Calculated properties

Measurements on NaK2AlF6 (Fm-3m) find a highest zone-centre phonon of 590 cm⁻¹ (infrared band).
Task: estimate the DFT (PBEsol) result for elpasolite (NaK₂AlF₆) (remark: without LO-TO splitting).
Answer: top zone-centre optical mode 574 1/cm

Task: estimate the r2SCAN meta-GGA result for ZnSn₂O₅ [Cmcm, #63].
Answer: formation energy -1.73 eV/atom

Task: estimate the MS2 result for Sr₂CuGa₃ [P6̄m2, #187].
Answer: density of states N(E) averaged over approximately EF ± 0.2 eV 0.684 states/eV per atom

Task: estimate the r2SCAN meta-GGA result for CaRu₂Al₃ [P4/mmm, #123].
Answer: wavenumber of the lowest-lying optical phonon at the Brillouin zone centre (negative if imaginary) 99.86 1/cm

Task: estimate the r2SCAN meta-GGA result for SrPbHf₂O₆ [Imm2, #44].
Answer: ε∞ (isotropic average) 4.899 and orientationally averaged refractive index in the long-wavelength limit 2.213

Q: What does PBEsol+SOC give for FrLi₃S₂ [P3̄m1, #164] (+2% (101̄0) biaxial strain)?
A: The V/N is 32.5 Å³/atom.

Task: estimate the r2SCAN meta-GGA result for ordered CsSr₀.₅Ca₀.₅As [P4̄m2, #115].
Answer: ε∞ (isotropic average) 5.454 and orientationally averaged refractive index in the long-wavelength limit 2.335

Q: What does r2SCAN meta-GGA give for ordered K₁.₅Rb₀.₅AgSb [Pm, #6]?
A: The calculated band gap is 1.41 eV.

Task: estimate the HSE06 hybrid DFT result for RePt₃ [I4/mmm, #139].
Answer: bulk modulus 330 GPa

Task: estimate the PET-OMAD-S (machine-learned potential) result for K₄AuBr₂Cl [P2/m, #10].
Answer: formation energy -1.41 eV/atom

Q: What does PET-OMat-S (machine-learned potential) give for ordered Hg₀.₄Cd₀.₆S₀.₆Te₀.₄ [R3m, #160]?
A: The Voigt–Reuss–Hill shear modulus is 13.14 GPa, the VRH Young's modulus is 35.73 GPa, the C11 is 64.41 GPa, the C12 is 31.37 GPa, the C13 is 29.55 GPa and the C33 is 72.62 GPa.

Q: What does r2SCAN meta-GGA give for La₃Y₃Zn₃Al₂Ga [Imm2, #44]?
A: The average distance from Ga to its 8 nearest neighbors is 3.178 Å.

Task: estimate the DFT (PBEsol) result for Hf₃NbAl₂ [P3̄m1, #164].
Answer: V/N 18.6 Å³/atom

Task: estimate the optB88-vdW result for Y2ScPt6Pd3 [C2/m] (+1.5% biaxial strain in the (010) plane).
Answer: density of states N(E) averaged over approximately EF ± 0.4 eV 0.709 states/eV per atom, strain energy 6.817 meV per atom and average in-plane stress (tensile positive) 4.221 GPa

Task: estimate the AM05 result for ordered In₀.₈Al₀.₂As₀.₆Sb₀.₄ [R3m, #160] (-0.75% (0001) biaxial strain).
Answer: density of states N(E) averaged over approximately EF ± 0.2 eV 0.038 states/eV per atom

Q: What does rMS-RPBEl give for ZrCuSiP [P4/nmm, #129] (remark: doubtful: it includes the strain energy of another functional's geometry)?
A: The formation energy is -0.73 eV/atom.

Task: estimate the DFT (PBEsol) result for Ti₄CdC₂P [P6̄m2, #187] (cell parameters taken from Ti₄InC₂P).
Answer: calculated band gap 0.00 eV

As measured, unstrained LiZnAs (F-43m) has a band gap of 1.51 eV.
Q: What does r2SCAN meta-GGA give for LiZnAs [F4̄3m, #216] (cell parameters taken from LiZnP)?
A: The calculated band gap is 1.25 eV.

Q: What does optB88-vdW give for Sc₃Ru₂Ga [P4/mmm, #123]?
A: The density of states N(E) averaged over approximately EF ± 0.4 eV is 0.488 states/eV per atom.

Task: estimate the r2SCAN meta-GGA result for BaAu [P6₃/mmc, #194] (cell parameters taken from BaIr).
Answer: average nearest-neighbour interatomic distance 2.878 Å and avg. NN distance at the Au site (2 neighbors) 2.427 Å

Task: estimate the GFN1-xTB (tight binding) result for In3Ga2P4Sb [R3m] (+0.8% biaxial strain in the (0001) plane).
Answer: V/N 26.2 Å³/atom

Q: What does PET-OMat-S (machine-learned potential) give for ordered Rb₀.₅Na₀.₅TlSi [P4mm, #99]?
A: The bulk modulus is 16 GPa.

Q: What does r2SCAN meta-GGA give for LaCuOS [Cmme, #67]?
A: The formation energy is -2.29 eV/atom.

Task: estimate the DFT-LDA result for ordered In₀.₆Al₀.₄P₀.₆As₀.₄ [R3m, #160].
Answer: calculated band gap 0.60 eV

Task: estimate the HSE06 hybrid DFT result for Si₃GeSn₂ [I4̄m2, #119] (+2% (001) biaxial strain).
Answer: calculated lowest direct bandgap 0.558 eV

Task: estimate the HSE06 hybrid DFT result for LaIrGe₂Sn [I4mm, #107].
Answer: C33 174.3 GPa, C44 34.82 GPa, polycrystalline Poisson's ratio ν (Hill average) 0.311, aggregate compressional wave velocity VP 4.299 km s⁻¹, aggregate shear-wave velocity VS 2.252 km s⁻¹ and Debye temperature from elastic constants 269.5 K

Q: What does vdW-DF-cx give for Y₂AgAuS₄ [Pm, #6]?
A: The mh* (harmonic average over directions) is 0.464 mₑ.

Task: estimate the PET-OMat-S (machine-learned potential) result for CaMgHfZrN₄ [P2/m, #10].
Answer: bulk modulus 169 GPa

Task: estimate the DFT (PBEsol) result for Cd₇STe₆ [R3̄m, #166] (remark: doubtful).
Answer: density of states N(E) averaged over approximately EF ± 0.4 eV 0.384 states/eV per atom

Task: estimate the rVV10 result for Al₂SeSH₂ [P1, #1] (remark: doubtful).
Answer: electron effective mass m* 0.67 mₑ

Q: What does rVV10 give for PbZnSSe [P6₃mc, #186] (pressure: 3 GPa)?
A: The wavenumber of the lowest-lying optical phonon at the Brillouin zone centre (negative if imaginary) is 19.43 1/cm.

Task: estimate the MACE-MPA-0 (machine-learned potential) result for CsTlCaBrI₃ [Imm2, #44].
Answer: V/N 46.9 Å³/atom